{"formula": "MoWS3Se", "sg": "P3m1", "xc": "r²SCAN+D3(BJ)", "atomic volume [Å³/atom]": 18.5}
{"formula": "HfPbLi2Se4", "sg": "Pmm2", "case": "external pressure of 2 GPa", "xc": "MACE-MPA-0 (machine-learned potential)", "atomic volume [Å³/atom]": 23.0}
{"formula": "MnOTe", "sg": "Imm2", "case": "+2% (001) biaxial strain", "xc": "DFT-PBEsol", "atomic volume [Å³/atom]": 19.2}
{"formula": "Cu3Ti-type SnCu3", "case": "-2% uniaxial strain parallel to [001]", "xc": "DFT-PBEsol", "atomic volume [Å³/atom]": 13.8, "experimental value": "unstrained SnCu3 (Pmmn): volume 14.05 Å³/atom (diffraction)"}
{"formula": "ZrPtS4", "sg": "P2/m", "case": "+1% uniaxial strain along [010]", "xc": "PBE+D3(BJ)", "atomic volume [Å³/atom]": 19.8}
{"formula": "W4S3Se5", "sg": "P3m1", "case": "+2% (0001) biaxial strain", "xc": "rev-vdW-DF2", "atomic volume [Å³/atom]": 20.2}
{"formula": "CdSnO2", "sg": "P4mm", "case": "external pressure of 4.5 GPa", "xc": "PBE+D3(BJ)", "atomic volume [Å³/atom]": 15.2}
{"formula": "BiFeSrBaO6", "sg": "F-43m", "xc": "DFT-PBEsol", "remark": "not the ground state", "atomic volume [Å³/atom]": 13.8}